DFT results

Formula & Space group & Case & Functional & Remark & Result & measured \\
\hline
zinc-blende BeS & F-43m & +1% biaxial strain in the (110) plane & DFT-r2SCAN & without LO-TO splitting & highest zone-center phonon frequency 551 cm⁻¹ & - \\
GaZnAg$_{2}$ & I$\bar{4}$m2, tetragonal & - & SOGGA11 & - & density of states within about 0.2 eV of the Fermi level 0.333 states/eV per atom; mean Fermi velocity 8.779 10⁵ m/s & - \\
ZnTi$_{3}$C & P6$_{3}$/mmc, hexagonal & - & DFT-HSE06 & without LO-TO splitting & highest zone-center phonon frequency 789 cm⁻¹ & - \\
beta-PbO$_{2}$ & P4$_{2}$/mnm, tetragonal & biaxial ε$_{∥}$ = +1.2%, (100) plane & DFT-PBEsol & without LO-TO splitting & highest zone-center phonon frequency 609 cm⁻¹ & unstrained PbO2 (P42/mnm): highest zone-centre phonon 653 cm⁻¹ (Raman) \\
InAg$_{5}$ & P$\bar{6}$2m, hexagonal & - & PET-OMAD-S (machine-learned potential) & - & formation energy -0.04 eV per atom & - \\
Pb$_{2}$ScLiO$_{6}$ & R3, rhombohedral & uniaxially strained by +0.8% along [11$\bar{2}$0] & DFT-r2SCAN & - & lowest optical phonon at the zone centre (negative if imaginary) 121.8 cm⁻¹; mean electronic relative permittivity 5.590; long-wavelength refractive index (mean over directions) 2.364 & - \\
AlKSe$_{2}$O$_{8}$ & C2/m, monoclinic & - & DFT-PBEsol & doubtful & hole mass (harmonic mean over directions) 2.355 m_e & - \\
Th2NAsO & P3m1 & +1.5% biaxial strain in the (0001) plane, other dimensions held & r2SCAN+D3(BJ)-ATM & - & static dielectric constant 26.4 & - \\
Ga$_{2}$PbTe$_{4}$ & Cccm, orthorhombic & - & r2SCAN+SOC & - & mean electron effective mass 0.21 electron masses & - \\
GaAl$_{2}$Lu$_{2}$N$_{5}$ & R$\bar{3}$m, rhombohedral & uniaxially strained by -2.4% along [1$\bar{1}$00] & DFT-r2SCAN & - & energy relative to the unstrained cell 5.849 meV/atom; uniaxial stress, positive in tension -7.697 GPa & - \\
CoSrS$_{2}$O$_{8}$ & C2/m, monoclinic & in the BaCoS$_{2}$O$_{8}$ lattice & HISS & without LO-TO splitting & highest zone-center phonon frequency 1283 cm⁻¹ & - \\
Sn$_{2}$Cu$_{2}$LaBa & P$\bar{3}$m1, trigonal & - & DFT-PBEsol & - & density 6.806 g/cm³; mean distance to the nearest neighbour 2.926 Å; lattice constant a 4.680 Å; lattice constant c 8.243 Å; mean distance from the Cu site to its 3 nearest neighbours 2.707 Å & - \\
GaAlAuPt$_{3}$Mg$_{4}$ & P1, triclinic & - & r2SCAN+SOC & - & formation energy -0.76 eV per atom & - \\
GaAlB$_{2}$Sb$_{3}$As & Pm, monoclinic & - & DFT-PBEsol & - & formation energy 0.21 eV per atom & - \\
Ga$_{3}$GeCN$_{3}$ & Pm, monoclinic & at p = 3 GPa & r2SCAN+D3(BJ)-ATM & - & calculated smallest direct gap 2.602 eV & - \\
Al$_{4}$PtRh$_{3}$ & Pmmm, orthorhombic & at p = 6 GPa & r2SCAN+D3(BJ)+SOC & - & calculated band gap 0.00 eV & - \\
MgCdTe2 & P-4m2 & -1.2% biaxial strain in the (001) plane & GW (G0W0@r2SCAN) & - & calculated band gap 2.71 eV & - \\
ZnAgAsO$_{4}$ & I$\bar{4}$, tetragonal & - & HISS & - & calculated band gap 3.71 eV & - \\
ZrP2O6F2 & P-3m1 & +3% biaxial strain in the (0001) plane, other dimensions held & r2SCAN+D3(BJ) & without LO-TO splitting & highest zone-center phonon frequency 1114 cm⁻¹ & - \\
InKSi$_{2}$O$_{6}$ & C2/c, monoclinic & - & DFT-PBEsol & - & mean electronic relative permittivity 3.151; long-wavelength refractive index (mean over directions) 1.775 & - \\
MgCd3SeTe3 & Pm & - & optB88-vdW & - & volume 34.2 Å³ per atom & - \\
InCd$_{2}$AgS$_{4}$ & I$\bar{4}$2m, tetragonal & - & DFT-PBEsol & doubtful & mean electronic relative permittivity 7.458; mean lattice thermal conductivity at 300 K 3.941 W/(m K); lattice thermal conductivity across the c axis at 300 K 3.859 W/(m K); lattice thermal conductivity along the c axis at 300 K 4.105 W/(m K); mean lattice thermal conductivity at 300 K with a single isotope of each element 3.974 W/(m K); long-wavelength refractive index (mean over directions) 2.731 & - \\
GdInO3 & R-3c & - & DFT-r2SCAN & - & calculated band gap 3.29 eV & - \\
NbCsNa$_{2}$O$_{4}$ & I$\bar{4}$2m, tetragonal & in the Na$_{2}$TlNbO$_{4}$ lattice & r2SCAN+D3(BJ) & - & lowest optical phonon at the zone centre (negative if imaginary) 89.66 cm⁻¹; mean electronic relative permittivity 2.993; long-wavelength refractive index (mean over directions) 1.730; birefringence (extraordinary less ordinary index) 0.024 & - \\
ordered Ti$_{0.25}$Zr$_{0.75}$ & Pmm2, orthorhombic & - & DFT (LDA) & doubtful: it includes the strain energy of another functional's geometry & formation energy 0.05 eV per atom & - \\
Al$_{3}$GaPAs$_{3}$ & Cm, monoclinic & in the GaAl$_{3}$PSb$_{3}$ lattice & DFT-r2SCAN & - & mean distance to the nearest neighbour 2.568 Å; mean distance from the As site to its 4 nearest neighbours 2.610 Å & - \\
CdLiCsTe$_{2}$ & I$\bar{4}$m2, tetragonal & - & PBEsol+D3(BJ) & - & mean electron effective mass 0.16 electron masses & - \\
LaIr & P63/mmc & - & DFT-PBEsol & - & density of states within about 0.2 eV of the Fermi level 0.351 states/eV per atom; mean Fermi velocity 4.987 10⁵ m/s & - \\
GaNiMn & I4mm, tetragonal & - & DFT-r2SCAN & doubtful & bulk modulus 123 GPa & GaNiMn (hexagonal, low-pressure, P63/mmc): bulk modulus 93.7 GPa (300 K, synchrotron powder XRD in diamond anvil cell) \\
AlGa$_{4}$P$_{3}$As$_{2}$ & R3m, rhombohedral & - & DFT-r2SCAN & - & lowest optical phonon at the zone centre (negative if imaginary) 49.97 cm⁻¹; mean electronic relative permittivity 9.594; long-wavelength refractive index (mean over directions) 3.097 & - \\
TaMoO$_{4}$ & P$\bar{4}$2$_{1}$m, tetragonal & - & DFT-PBEsol & - & bulk modulus 273 GPa & - \\
C2F6O3 & P-1 & - & DD-RSH-CAM & - & calculated band gap 13.16 eV & - \\